{"compound": "tantalum tungsten carbide (Ta₂W₃C₅)", "space_group": "#38", "method": "r2SCAN meta-GGA", "volume per atom [Å^3/atom]": 10.8}
{"compound": "TiV4W", "space_group": "F-43m", "system": "+2% biaxial strain in the (001) plane", "method": "TM", "volume per atom [Å^3/atom]": 14.5}
{"compound": "kesterite-type Ag₂ZnGeSe₄", "method": "N12-SX", "volume per atom [Å^3/atom]": 25.0}
{"compound": "tungsten aluminum carbide (WAlC₂)", "space_group": "#156", "method": "HSE06 hybrid DFT", "volume per atom [Å^3/atom]": 12.5}
{"compound": "gallium niobium fluoride (GaNbF₆)", "space_group": "#225", "method": "vdW-DF", "volume per atom [Å^3/atom]": 23.3}
{"compound": "TiSnPtS6", "space_group": "R3", "system": "-1.2% biaxial strain in the (0001) plane", "method": "rVV10", "volume per atom [Å^3/atom]": 21.1}
{"compound": "VSe2", "space_group": "R3m", "system": "at 1 GPa", "method": "HSE06+D3(BJ)", "volume per atom [Å^3/atom]": 18.4}
{"compound": "SrZnInCdGa", "space_group": "C2", "method": "PET-OMat-S (machine-learned potential)", "remark": "doubtful: it relaxed to a cell whose proportions differ from the given one's by over 8%", "volume per atom [Å^3/atom]": 25.0}
{"compound": "Ti4RuCu3", "space_group": "P4mm", "method": "DFT (PBEsol)", "volume per atom [Å^3/atom]": 14.0}
{"compound": "Ba₂Ge₃Si", "space_group": "#187", "method": "PET-OMAD-S (machine-learned potential)", "volume per atom [Å^3/atom]": 26.8}
{"compound": "perovskite Sc₃AlN", "method": "r2SCAN meta-GGA", "volume per atom [Å^3/atom]": 17.1}
{"compound": "intermetallic CrNi₅", "space_group": "#123", "method": "r2SCAN meta-GGA", "volume per atom [Å^3/atom]": 10.6}
{"compound": "intermetallic ZrPtSn", "space_group": "#216", "system": "-3% uniaxial strain parallel to [001]", "method": "HSE06 hybrid DFT", "volume per atom [Å^3/atom]": 21.2}
{"compound": "intermetallic Pd₃AgCu₂", "space_group": "#123", "method": "DFT-LDA", "volume per atom [Å^3/atom]": 13.5}
{"compound": "epsilon-Fe2N-type V₂C", "method": "r2SCAN meta-GGA", "volume per atom [Å^3/atom]": 10.8, "lab value": "V2C (Pbcn): volume = 10.99 Å³/atom (diffraction)"}
{"compound": "intermetallic BaPtAlIn", "space_group": "#8", "method": "HSE06 hybrid DFT", "volume per atom [Å^3/atom]": 26.9}